Simulation summary

crystal & symmetry & system & theory & remark & result & measured \\
\hline
K$_2$NaAlP$_2$ & Ibam & n-type conduction & r²SCAN+SOC & - & Seebeck coefficient at 900 K (doping 1e+18 per cm³) -652 μV/K; Seebeck coefficient at 900 K (doping 1e+19 per cm³) -454 μV/K; Seebeck coefficient at 900 K (doping 1e+20 per cm³) -262 μV/K; Seebeck coefficient at 900 K (doping 1e+21 per cm³) -107 μV/K & - \\
MgZn3(CO3)4 & R-3 & at 600 K & DFT (r2SCAN) & - & frequency below which heat is carried (50%) 91 cm-1; frequency below which heat is carried (90%) 282 cm-1 & - \\
γ-FeO(OH) & Cmc21 & at 600 K & r²SCAN+U+rVV10 & - & lattice thermal conductivity (a) 11 W/(m K); lattice thermal conductivity (b) 3.1 W/(m K); lattice thermal conductivity (c) 11 W/(m K) & - \\
MoSBr & F$\bar{4}$3m & - & DFT (r2SCAN) & signs depend on the cell's orientation & ions' part of the Pockels coefficient (r41) -0.69 pm/V & - \\
BaSrTe2 & R-3m & - & r²SCAN+rVV10 & - & energy above hull 7 meV/atom; cohesive energy 4.36 eV/atom; density 4.98 g/cm³; formation energy with spin-orbit coupling -2.063 eV/atom & - \\
ScGaO$_3$ & P6$_3$cm & n-type conduction & r²SCAN+SOC & - & Seebeck coefficient at 300 K (doping 1e+18 per cm³) -389 μV/K; Seebeck coefficient at 300 K (doping 1e+19 per cm³) -198 μV/K; Seebeck coefficient at 300 K (doping 1e+20 per cm³) -62 μV/K & - \\
Ba3As2P & P-62m & electrons & r²SCAN+SOC & The undoped crystal's own electrons and holes change the coefficient by 10 μV/K or more up to 10¹⁸ per cm³ at 600 K and up to 10¹⁹ at 900 K, and the second set's often at heavier doping and lower temperature too. Those values hang on the gap, and on giving electrons and holes the same relaxation time. r2SCAN usually makes a gap too narrow. HSE06 gives these bands a gap of 0.91 eV & Seebeck coefficient at 600 K (doping 1e+18 per cm³) -486 μV/K; Seebeck coefficient at 600 K (doping 1e+19 per cm³) -306 μV/K; Seebeck coefficient at 600 K (doping 1e+20 per cm³) -140 μV/K; Seebeck coefficient at 600 K (doping 1e+21 per cm³) -49 μV/K & - \\
SrMgNiH$_4$ & P2$_1$3 & n-type conduction & r²SCAN+SOC & - & highest power factor over relaxation time (300 K) 34 ×10¹⁰ W/(m K² s); highest power factor over relaxation time (600 K) 53 ×10¹⁰ W/(m K² s); highest power factor over relaxation time (900 K) 59 ×10¹⁰ W/(m K² s) & - \\
BaPdAs$_2$ & Cmcm & - & r²SCAN+SOC & The undoped crystal's own electrons and holes change the coefficient by 10 μV/K or more up to 10²¹ per cm³ at 300 K, up to 10²¹ at 600 K and up to 10²¹ at 900 K, and the second set's often at heavier doping and lower temperature too. Those values, of which some even have their sign reversed, hang on the overlap, and on giving electrons and holes the same relaxation time. r2SCAN can close a real gap. HSE06 gives these bands no gap & undoped conductivity over relaxation time (c, 300 K) 430 ×10¹⁸ per Ω m s; undoped conductivity over relaxation time (c, 600 K) 430 ×10¹⁸ per Ω m s; undoped conductivity over relaxation time (c, 900 K) 430 ×10¹⁸ per Ω m s & - \\
CuMn$_3$Sn$_2$S$_8$ & R3m & T/K = 300 & DFT (r2SCAN) & - & cubic forces at classical thermal displacements percent of harmonic 21; four phonon percent of heat carrying phonons scattering 6; tunnelling percent of conductivity 8 & - \\
FeVMoO7 & P-1 & - & r²SCAN+U & - & rms displacement along one axis at 0 K (Fe) 0.041 Å; rms displacement along one axis at 0 K (V) 0.038 Å; rms displacement along one axis at 0 K (Mo) 0.038 Å; rms displacement along one axis at 0 K (O) 0.067 Å & - \\
MnZr$_4$(PO$_4$)$_6$ & R$\bar{3}$ & - & r²SCAN+U & - & mean phonon frequency (Mn) 138 cm-1; mean phonon frequency (Zr) 235 cm-1; mean phonon frequency (P) 654 cm-1; mean phonon frequency (O) 502 cm-1 & - \\
alpha-Cu$_2$As$_2$O$_7$ & - & - & DFT (r2SCAN) & - & volume 13 Å³/atom & volume = 12.40 Å³/atom (293 K, diffraction) \\
LaCrS$_3$ & Pnma & T/K = 300 & DFT (r2SCAN) & - & frequency below which heat is carried in 100 nm grains (50%) 87 cm-1; frequency below which heat is carried in 100 nm grains (90%) 193 cm-1 & - \\
TiSi$_2$O$_6$ & C2/c & T/K = 300 & DFT (r2SCAN) & - & lattice thermal conductivity (a) 8.7 W/(m K); lattice thermal conductivity (b) 8.8 W/(m K); lattice thermal conductivity (c) 14 W/(m K) & - \\
MnCr$_2$S$_4$ & C2/m & T/K = 300 & DFT (r2SCAN) & - & frequency below which heat is carried in 100 nm grains (50%) 93 cm-1; frequency below which heat is carried in 100 nm grains (90%) 204 cm-1 & - \\